{"formula": "Au3SbSe4", "sg": "P-43m", "xc": "HSE06", "softest optical mode frequency at q = 0 (negative if unstable) [cm⁻¹]": -28.65}
{"formula": "Ti4Si3Ge", "sg": "C2/m", "xc": "PET-MAD-S 1.6 (machine-learned potential)", "softest optical mode frequency at q = 0 (negative if unstable) [cm⁻¹]": 88.18}
{"formula": "Y6TeO12", "sg": "R-3", "xc": "HSE06", "softest optical mode frequency at q = 0 (negative if unstable) [cm⁻¹]": 117.9}
{"formula": "SiGe", "sg": "P21", "xc": "PBEsol", "softest optical mode frequency at q = 0 (negative if unstable) [cm⁻¹]": 62.84}
{"formula": "RbLiO", "sg": "P4/nmm", "xc": "LDA", "remark": "doubtful: it relaxed to a cell whose proportions differ from the given one's by over 8%", "softest optical mode frequency at q = 0 (negative if unstable) [cm⁻¹]": 80.17}
{"formula": "TlSe-type InGaTe2", "sg": "I4/mcm", "xc": "LDA", "remark": "doubtful", "softest optical mode frequency at q = 0 (negative if unstable) [cm⁻¹]": -45.35}
{"formula": "ScCoNiB2", "sg": "I-4m2", "xc": "PBEsol", "softest optical mode frequency at q = 0 (negative if unstable) [cm⁻¹]": 235.6, "ρ_ph(300 K) in the ab plane [uOhm cm]": 11.52, "c-axis electron-phonon resistivity at 300 K [uOhm cm]": 5.693, "λ_ep": 0.241, "mean free path l_e of conduction electrons at 300 K [nm]": 12.08}
{"formula": "CdHg4SeTe4", "sg": "R3m", "case": "+3% biaxial strain in the (11-20) plane", "xc": "SevenNet-l3i5 (machine-learned potential)", "softest optical mode frequency at q = 0 (negative if unstable) [cm⁻¹]": 17.26}
{"formula": "HgCd3S3Se", "sg": "R3m", "xc": "r2SCAN", "softest optical mode frequency at q = 0 (negative if unstable) [cm⁻¹]": 21.67}
{"formula": "TiNiGe", "sg": "Pnma", "case": "biaxial ε_∥ = -0.75%, (001) plane", "xc": "PET-OMat-S+D3(BJ) (machine-learned potential)", "softest optical mode frequency at q = 0 (negative if unstable) [cm⁻¹]": 104.5}
{"formula": "wurtzite BP", "case": "uniaxially strained by +3% along [11-20]", "xc": "r2SCAN", "softest optical mode frequency at q = 0 (negative if unstable) [cm⁻¹]": 221.6, "average lattice thermal conductivity at 300 K [W m-1 K-1]": 323.6, "in-plane (⊥ c) lattice thermal conductivity at 300 K [W m-1 K-1]": 335.9, "c-axis lattice thermal conductivity at 300 K [W m-1 K-1]": 298.9, "direction-averaged lattice contribution to the thermal conductivity at 300 K with every element isotopically pure [W m-1 K-1]": 348.5, "experiment": "unstrained BP (F-43m): thermal conductivity = 490 W/(m K) (295 K, time-domain thermoreflectance); unstrained BP (zincblende, F-43m): thermal conductivity = 4.6 W/(cm K)"}
{"formula": "BaNi2Cu3", "sg": "P6/mmm", "xc": "PET-OMat-S (machine-learned potential)", "softest optical mode frequency at q = 0 (negative if unstable) [cm⁻¹]": 83.39}